DFT results

When Ag$_{16}$Cd$_7$MoSi$_8$O$_{32}$ (space group P1) is calculated with hybrid DFT (HSE06), the calculated least direct gap is 0.97 eV.
When cubic perovskite CsCdBr$_3$ is calculated with hybrid DFT (HSE06), the calculated least direct gap is 2.42 eV. In experiments on CsCdBr3 (P63/mmc), the optical gap is 4.1 eV (experimental value quoted from earlier work).